DFT results

| Formula | Space group | Theory | Average volume per atom [Å³/atom] | experimental value |
|---|---|---|---|---|
| bcc chromium metal | - | r²SCAN | 11.2 | volume 11.99 Å³/atom (diffraction) |
| SnPbGe2Se4 | Pm | rVV10 | 27.2 | - |
| intermetallic YNiRh4 | Cmmm | GGA-PBEsol | 15.6 | - |
| Ba2SbTaO6 | P4/mmm | GGA-PBEsol | 14.9 | - |
| CrMo3C2N2 | P-6m2 | GGA-PBEsol | 9.5 | - |
| Ca2CrMoO8 (calcium chromium molybdenum oxide) | I-4m2 | MACE-MPA-0 (machine-learned potential) | 14.9 | - |
| ordered Al0.75Ga0.25As | P-43m | MACE-MPA-0 (machine-learned potential) | 23.5 | - |
| CsNbWO6 (cesium niobium tungsten oxide) | Imma | GGA-PBEsol | 15.6 | - |
| LaAl2Ge2 (lanthanum aluminum germanide) | P-3m1 | PET-OMAD-S (machine-learned potential) | 22.0 | volume 22.43 Å³/atom (diffraction) |
| KCaCO3F | P-6m2 | SevenNet-0 (machine-learned potential) | 14.9 | volume 14.34 Å³/atom (295 K, diffraction) |
| Ca3PbI8 (calcium lead iodide) | P-3m1 | PBEsol+D3(BJ) | 36.0 | - |
| Sn2GeSi21 | Cmm2 | PET-MAD-S 1.6 (machine-learned potential) | 22.5 | - |
| MgCd2Te3 (magnesium cadmium telluride) | P3m1 | GGA-PBE | 35.6 | - |
| Th2S3-type Ti2O3 | Pnma | PET-OMAD-S (machine-learned potential) | 8.8 | Ti2O3 (R-3c): volume 10.53 Å³/atom (diffraction) |
| zinc silicon nitride | P3m1 | GGA-PBE | 10.8 | - |
| MgCd2ZnSe4 (magnesium cadmium zinc selenide) | I-4 | GGA-PBEsol | 26.1 | - |
| Ta3NbC2N2 | I4/mmm | r²SCAN | 10.9 | - |
| YScTa2Ga4As4 | C222 | GGA-PBE | 18.0 | - |
| L12-ordered PtFe3 | - | MEAM (force field) | 12.6 | volume 14.49 Å³/atom (diffraction) |
| BaSrTiSnO6 | Pmmm | GGA-PBEsol | 13.0 | - |
| ordered Na0.75Li0.25Cl | Pm-3m | PBE+D3(BJ) | 20.4 | - |
| ordered Ga0.5Al0.5P | P-4m2 | LDA | 19.9 | - |
| anti-CdI2-type dititanium oxide | - | GGA-PBE | 12.3 | - |
| B3 beryllium sulphide | - | GGA-PBE | 14.5 | - |
| SnGeSc2In2Se8 | C222 | GGA-PBEsol | 24.3 | - |
| intermetallic PtAgCuZn | Pmm2 | r²SCAN | 14.4 | - |
| Ta3Ge2Si4 | C222 | GGA-PBEsol | 14.8 | - |
| TaW3C4 (tantalum tungsten carbide) | Pm-3m | r²SCAN | 10.6 | - |
| ordered ZnS0.5Te0.5 | P3m1 | Stillinger-Weber (force field) | 24.3 | - |
| ordered PbS0.5Te0.5 | R-3m | MACE-MPA-0 (machine-learned potential) | 31.3 | - |
| ordered Sr0.875Ca0.125 | Fm-3m | GGA-PBE | 53.1 | - |
| titania | Pnma | GGA-PBE | 17.0 | TiO2 (P42/mnm): volume 10.39 Å³/atom (300 K, diffraction) |